First-principles data

- Ca2Rh in I4/mmm: SCAN atomic volume 26.9 A^3/atom
- ZrAuZn2 in P4/mmm: DFT-LDA atomic volume 16.4 A^3/atom
- CdSnBi2 in I-42d: MS-B86bl atomic volume 38.5 A^3/atom
- CaNiF6 in R-3: AM05 atomic volume 13.5 A^3/atom
- YAu2Sn in I4/mmm: r2SCAN meta-GGA atomic volume 21.4 A^3/atom
- ZrSn2S2Se4 in P3m1, uniaxial [0001] strain of +2.4%: DFT-LDA atomic volume 23.7 A^3/atom
- Ta2V3Cu in R-3m: r2SCAN meta-GGA atomic volume 14.6 A^3/atom
- HfTi5C6 in P-3m1: DFT (PBEsol) atomic volume 10.3 A^3/atom
- Zr3AgAu5Al3 in Imm2: HSEsol+SOC atomic volume 17.6 A^3/atom
- CsNaSe in P4/nmm: DFT (PBEsol) atomic volume 32.6 A^3/atom [experiment: volume = 33.56 Å³/atom (diffraction)]
- K2CdSnS4 in I-4, under an applied pressure of 0.5 GPa: r2SCAN meta-GGA atomic volume 28.2 A^3/atom
- ordered Ba0.5Sr0.5LaPt4 in Immm: r2SCAN meta-GGA atomic volume 24.0 A^3/atom
- La4AsPI4 in C2/m: r2SCAN+D3(BJ) atomic volume 35.9 A^3/atom
- Zr3S2Se4 in R3, uniaxial [0001] strain of +2%: GFN1-xTB (tight binding) (remark: doubtful: it relaxed to a cell whose proportions differ from the given one's by over 8%) atomic volume 23.8 A^3/atom
- ordered Mg0.25Cd0.75PtIn in P-43m: r2SCAN+rVV10+SOC atomic volume 21.2 A^3/atom
- Ca3CdO4 in Pmmm, under biaxial strain of -1% in the (001) plane: r2SCAN+D3(BJ)-ATM atomic volume 13.2 A^3/atom